Calculated properties

[MACE-MPA-0 (machine-learned potential)] LiPbCoH6 (space group P3m1): bulk modulus = 42 GPa
[MACE-MPA-0 (machine-learned potential)] tetragonal Ca5Cd4Sn (space group P4/mmm, No. 123): lowest optical phonon at the zone centre (negative if imaginary) = 39.20 cm⁻¹
[rev-vdW-DF2] monoclinic bismuth bromide (space group P21/c, No. 14), -0.5% uniaxial strain parallel to [010]: energy relative to the unstrained cell = 0.063 meV/atom, uniaxial stress, positive in tension = -0.087 GPa
[DFT-PBEsol] rhombohedral GaCoF6 (space group R-3, No. 148): lowest optical phonon at the zone centre (negative if imaginary) = 123.0 cm⁻¹
[DFT-PBEsol] monoclinic Pd3Se4 (space group C2/m, No. 12): volume = 18.9 Å³/atom
[DFT-PBEsol] orthorhombic BaYAgSe3 (space group Cmcm, No. 63), biaxially strained by -1% in the (001) plane: energy relative to the unstrained cell = 2.018 meV/atom, mean in-plane stress, positive in tension = -1.129 GPa
[hybrid DFT (HSE06)] NbMnPd6 (space group P4/mmm): computed band gap = 0.00 eV
[DFT (r2SCAN)] hexagonal Nb4PbGaC2 (space group P-6m2, No. 187): density = 9.023 g/cm³, mean distance to the nearest neighbour = 2.381 Å, lattice constant a = 3.220 Å, lattice constant c = 13.78 Å, mean distance from the Pb site to its 12 nearest neighbours = 3.142 Å
[DFT-PBEsol] MnIr8 (space group I4/mmm): volume = 13.8 Å³/atom
[revM06] trigonal InZnVF6 (space group P312, No. 149), treated as non-magnetic: computed band gap = 5.04 eV
[SCAN] tetragonal Li2GeI4 (space group I4/mmm, No. 139): hole mass (harmonic mean over directions) = 0.146 m_e
[rVV10] trigonal ordered Al0.75In0.25SF (space group P3m1, No. 156): computed smallest direct gap = 3.133 eV
[TM] orthorhombic Ru3Al2B2 (space group Cmmm, No. 65): formation energy = -0.50 eV/atom
[DFT-PBEsol] monoclinic Cu2HgSnS4 (space group C2, No. 5): energy relative to the I-42m order = 2.498 meV/atom
[PET-OMat-S (machine-learned potential)] Ta2SiGe (space group Pmc21) (remark: without LO-TO splitting): highest zone-center phonon frequency = 372 cm-1
[r2SCAN+rVV10] tetragonal In2HfBr5I (space group I4mm, No. 107): computed band gap = 2.64 eV
[PET-OMat-S (machine-learned potential)] trigonal sodium chromium disulfide (space group P-3m1, No. 164): shear modulus (Hill average) = 34.85 GPa, Young's modulus (Hill average) = 87.19 GPa, elastic constant C11 = 119.8 GPa, elastic constant C12 = 35.12 GPa, elastic constant C13 = 28.24 GPa, elastic constant C33 = 104.3 GPa
[MACE-MPA-0 (machine-learned potential)] orthorhombic RhIn3 (space group Pnma, No. 62): volume = 21.3 Å³/atom
[PET-OMat-S (machine-learned potential)] AuNiAl2 (space group P3m1): formation energy = -0.17 eV/atom
[PBEsol+DMFT] cubic RuBi2 (space group Fm-3m, No. 225): largest lasting moment of a d shell in the paramagnet = 0.103 μB, largest instantaneous moment of a d shell = 1.433 μB, mass enhancement of the quasiparticles = 1.118
[DFT (r2SCAN)] NaLaCo4O8 (space group F-43m): formation energy = -1.75 eV/atom
[RS-DDH] tetragonal Pb2OPo (space group P4/nmm, No. 129): computed band gap = 0.76 eV
[TPSS] tetragonal ordered MnPt5As0.5P0.5 (space group I4/mmm, No. 139), FM spin arrangement: computed band gap = 0.00 eV
[MACE-MPA-0+D3(BJ) (machine-learned potential)] CO2 (space group Pbcn): volume = 17.5 Å³/atom; vs experiment: CO2 (Pa-3): volume = 14.82 Å³/atom (150 K, diffraction)
[PET-OMat-S (machine-learned potential)] rhombohedral AgTlS2 (space group R-3m, No. 166): formation energy = -0.08 eV/atom
[MACE-MPA-0+D3(BJ) (machine-learned potential)] monoclinic C14H8S2 (space group P21/c, No. 14), at a pressure of 2 GPa: volume = 10.2 Å³/atom
[r2SCAN+SOC] orthorhombic Ni2AgSn (space group Ama2, No. 40), at a pressure of 4 GPa: density of states within about 0.2 eV of the Fermi level = 0.593 states/eV per atom
[DFT (r2SCAN)] orthorhombic ordered MgS0.5Se0.5 (space group Fmmm, No. 69): formation energy = -1.56 eV/atom
[DFT-PBEsol] tetragonal Ta7Mo (space group I4/mmm, No. 139), biaxially strained by +0.5% in the (001) plane: volume = 17.4 Å³/atom
[rev-vdW-DF2] trigonal SnZnTe2 (space group P3m1, No. 156): formation energy = -0.22 eV/atom
[GW (G0W0@r2SCAN)] tetragonal Hg2GeS4 (space group I-42m, No. 121): onset of strong absorption (10 per μm) = 3.084 eV, reflectance at 589 nm = 22.38 %, refractive index at 589 nm = 2.795, extinction coefficient at 589 nm = 0.035, refractive index at 193 nm = 2.461, extinction coefficient at 193 nm = 1.121
[MN12-SX] tetragonal Ba2Pd4Zn3Ga (space group P-4m2, No. 115): computed band gap = 0.00 eV